{"compound": "PdTa2Se6", "space_group": "C2/m", "system": "two-dimensional (2D) nanosheet, 1-layer slab", "method": "LDA", "remark": "doubtful: it includes the strain energy of another functional's geometry", "E_f [eV/atom]": -0.6}
{"compound": "K3NaCr2O8", "space_group": "P-3m1", "system": "Br substituting for O (2-fold site), 12.5% Br", "method": "MS2", "net spin magnetisation per cell [μB]": 1, "largest local magnetic moment (spin contribution) [μB]": 0.825}
{"compound": "InTl", "space_group": "R-3m", "system": "(11-20)-oriented surface, d_slab = 10.4 Å", "method": "PBEsol", "remark": "doubtful: it includes the strain energy of another functional's geometry", "γ_surf [J/m2]": 0.4}
{"compound": "MoCrW2O12", "space_group": "Pmm2", "method": "PBE0", "theoretical bandgap [eV]": 2.9}
{"compound": "Co6MgGe6", "space_group": "P6/mmm", "method": "PBEsol", "cell length a [Å]": 4.993, "c-axis length [Å]": 7.626, "mass density [g/cm^3]": 8.206, "average nearest-neighbor distance [Å]": 2.417, "mean separation ⟨d⟩ between germanium and its 6 closest neighbors [Å]": 2.448, "measured": "a = 5.071, c = 7.745 Å (diffraction)"}
{"compound": "Ir3Mo", "space_group": "Pm-3m", "system": "(111)-oriented surface, d_slab = 6.7 Å", "method": "PBE", "density of electronic states g(E) within roughly 0.2 eV on either side of the Fermi level [states/eV per atom]": 0.672}
{"compound": "InS", "space_group": "P63/mmc", "system": "sheet, 3 layers", "method": "PBE+D3(BJ)", "ionization potential [eV]": 6.0}
{"compound": "ordered Hf0.5Zr0.5C", "space_group": "R-3m", "system": "neutral Zr monovacancy, 28-atom supercell, referenced to the pure elements", "method": "MACE-MPA-0 (machine-learned potential)", "E_f [eV]": 7.8}
{"compound": "PtGe2", "space_group": "Pnnm", "system": "(010)-oriented surface, d_slab = 12.4 Å", "method": "optB88-vdW", "E_vac − EF [eV]": 4.7}
{"compound": "Mg7Li", "space_group": "P-6m2", "method": "PBEsol", "density of electronic states g(E) within roughly 0.2 eV on either side of the Fermi level [states/eV per atom]": 0.368}
{"compound": "ScCl3", "space_group": "R-3", "system": "two-dimensional (2D) nanosheet, 4-layer", "method": "r2SCAN+rVV10", "conduction band minimum below the vacuum level [eV]": 4.2}
{"compound": "SnSiGe2", "space_group": "R3m", "system": "(11-20) surface, 6.3 Å film, hydrogen-capped", "method": "PET-MAD-S 1.6 (machine-learned potential)", "γ (relative to bulk and molecular H2) [J/m2]": 0.346}
{"compound": "CrCuO2", "space_group": "C2/m", "method": "PBEsol", "largest local magnetic moment (spin contribution) [μB]": 2.661, "measured": "CrCuO2 (R-3m): ordered moment = 2.8 μB (for Cr, give or take 0.2, the largest moment of an elliptical helix, at 5 K, by neutron diffraction, on a single crystal)"}
{"compound": "Cd2Zn2SSeTe2", "space_group": "Pm", "method": "PET-OMat-S (machine-learned potential)", "E_f [eV/atom]": -0.5}
{"compound": "Ga3AlAg4O8", "space_group": "R-3m", "method": "SevenNet-l3i5 (machine-learned potential)", "elastic modulus C44 [GPa]": 16.11, "highest zone-center phonon frequency of the computed cell [1/cm]": 636.4, "ΔE_mix vs. R-3m AgGaO2 and R-3m AgAlO2 [meV per atom]": 3.264, "VRH Poisson's ratio": 0.354}
{"compound": "Cu2CeSiGe", "space_group": "I4mm", "system": "Ni dopant on a Cu site, dopant: Ni, 25%", "method": "PBEsol", "cell length a [Å]": 4.050, "c-axis length [Å]": 9.783, "average distance from the dopant site to its 4 nearest neighbors [Å]": 2.342, "relative variation of the volume per atom [%]": -1.453}
{"compound": "In2Al3As5", "space_group": "Cm", "system": "neutral As vacancy (next to 4 Al), 30-atom cell", "method": "PBE", "remark": "doubtful: the moment doesn't fit the electron count, so bands are partly filled on this k-mesh", "theoretical widest gap in the density of states around EF [eV]": 0.216, "theoretical energy gap between occupied and unoccupied states [eV]": 0.000}
{"compound": "Ni2Cu4CoPt", "space_group": "P4/mmm", "method": "PBE", "cell volume per atom [Å^3/atom]": 12}
{"compound": "zincblende Si0.5Ge0.5", "space_group": "F-43m", "system": "(110)-oriented surface, 9.8 Å layer with hydrogen surface passivation", "method": "PBE", "conduction band minimum below the vacuum level [eV]": 3.3}
{"compound": "TiCrN2", "space_group": "P4/mmm", "system": "(110) surface, 4.2 Å film", "method": "PBEsol", "γ_surf [J/m2]": 1.3}
{"compound": "ReMoSe4", "space_group": "Cm", "system": "two-dimensional (2D) nanosheet, 1-layer slab", "method": "LDA", "density of electronic states g(E) within roughly 0.2 eV on either side of the Fermi level [states/eV per atom]": 0.429}
{"compound": "WMoN2", "space_group": "P3m1", "method": "PBEsol", "density of electronic states g(E) within roughly 0.4 eV on either side of the Fermi level [states/eV per atom]": 0.662}
{"compound": "Pt3NiAs8", "space_group": "R-3", "method": "PET-OMat-S (machine-learned potential)", "Voigt–Reuss–Hill shear modulus [GPa]": 69.39, "VRH Young's modulus [GPa]": 176.9, "highest zone-center phonon frequency of the computed cell [1/cm]": 283.2, "ΔE_mix vs. Pa-3 PtAs2 and Pa-3 NiAs2 [meV per atom]": 12.44, "VRH Poisson's ratio": 0.275, "longitudinal acoustic velocity (polycrystalline average) [km/s]": 4.837}
{"compound": "ordered CoGe0.5Si0.5", "space_group": "P2_1", "system": "(100)-oriented surface, d_slab = 17.9 Å", "method": "PBEsol", "E_vac − EF [eV]": 4.6}
{"compound": "YLaO3", "space_group": "P2_1/m", "system": "(010)-oriented surface, d_slab = 3.8 Å", "method": "r2SCAN", "ionization potential [eV]": 4.8}
{"compound": "GeBi2Te4", "space_group": "R3m", "system": "sheet, 1 layer", "method": "PBE", "remark": "doubtful", "ionization potential [eV]": 4.6}
{"compound": "ordered Zr0.5Ti0.5N", "space_group": "R-3m", "system": "Pb dopant on a Zr site, dopant: Pb, 14.3%", "method": "LDA", "density of electronic states g(E) within roughly 0.4 eV on either side of the Fermi level [states/eV per atom]": 0.348}
{"compound": "Sc5YN6", "space_group": "C2/m", "method": "PET-OMat-S (machine-learned potential)", "remark": "without LO-TO splitting", "highest phonon wavenumber at q = 0 (without LO–TO splitting) [1/cm]": 624}
{"compound": "Na6Cl5Br", "space_group": "C2/m", "system": "neutral Cl monovacancy (site 1 of 3), 36-atom supercell, referenced to the pure elements", "method": "PBEsol", "E_f [eV]": 4.5}
{"compound": "ordered FeSe0.25Te0.75", "space_group": "Amm2", "system": "two-dimensional (2D) nanosheet, 2-layer", "method": "PBE+D3(BJ)", "density of electronic states g(E) within roughly 0.2 eV on either side of the Fermi level [states/eV per atom]": 0.621, "spin polarization around the Fermi energy [%]": 18.92, "largest local magnetic moment (spin contribution) [μB]": 1.994}
{"compound": "Al4Ni", "space_group": "I4/m", "system": "(001)-oriented surface, d_slab = 7.7 Å", "method": "PBE", "remark": "doubtful", "density of electronic states g(E) within roughly 0.2 eV on either side of the Fermi level [states/eV per atom]": 0.281}
{"compound": "3R-NbS2", "system": "Cl dopant on a S site (site 1 of 2), dopant: Cl, 7.14%", "method": "PBE+D3(BJ)", "cell length a [Å]": 3.297, "c-axis length [Å]": 17.74, "average distance from the dopant site to its 3 nearest neighbors [Å]": 2.544, "relative variation of the volume per atom [%]": 0.561}